Calculated properties

crystal	space group	lab value	theory	remark	atomic volume [Å³/atom]
Rb2CdNiF6	Fm-3m	-	B1WC	not the ground state	15
Ni2Cu3Ag3Al2	Pm	-	r²SCAN	-	14
HfGe6C7	#44	-	r²SCAN	-	13
Mg5CdSe6	C2/m	-	r²SCAN	-	21
YPt5Al2	Fmmm	-	r²SCAN	-	16
hcp Hf	-	volume = 22.38 Å³/atom (diffraction)	r²SCAN	-	22
NiPd5Fe2	#139	-	EAM (force field)	-	14
MgYScAl	#216	-	r²SCAN	-	23
OsSi2	Cmce	-	MACE-MPA-0 (machine-learned potential)	-	14
Cs2Rb2AgAu3S2Se2	#1	-	HSE	doubtful: the cells may differ in a second way, such as a distortion that only some of them made, so their differences needn't come from the stated change	39
Ru2IrCo4	#160	-	GGA-PBEsol	-	12
Ba3ReO6	I4/m	-	GGA-PBEsol	-	16
TiMnFeCo	#216	-	r²SCAN	doubtful	13
HfSbS4	#12	-	rVV10	-	24
Bi2Sb4S4Te5	Cm	-	PET-MAD-S 1.6+D3(BJ) (machine-learned potential)	-	30
Ba2Ag2SeTeF2	#99	-	GGA-PBEsol	-	23
Ta7Nb	#139	-	MACE-MPA-0 (machine-learned potential)	-	18
Ba2SnBiO6	Fm-3m	-	OFR2	-	15
Sc4CoRu3C8	#121	-	HSE	-	11
Mg2Ag3In	P-3m1	-	r²SCAN	-	18
Al2In3NAs3Sb	#8	-	GGA-PBEsol	-	24
Ba2CuAuO4	#123	-	GAM	-	18
MgO	Fm-3m	volume = 9.33 Å³/atom (298 K, diffraction)	MACE-MPA-0 (machine-learned potential)	-	10
TiNb2Mo3	#35	-	GGA-PBEsol	-	16